formula; symmetry; experiment; method; calculated Eg [eV]
Ba2ZnCl6; P21/c; -; HSE; 6.07
Li2YScO4; P21/m; -; HSE; 6.06
TeO3; P6322; TeO3 (R-3c): band gap = 3.1 eV (reanalysis of a published diffuse reflectance spectrum); HSE; 1.96
BaCdSb; Cmc21; -; r²SCAN; 0.73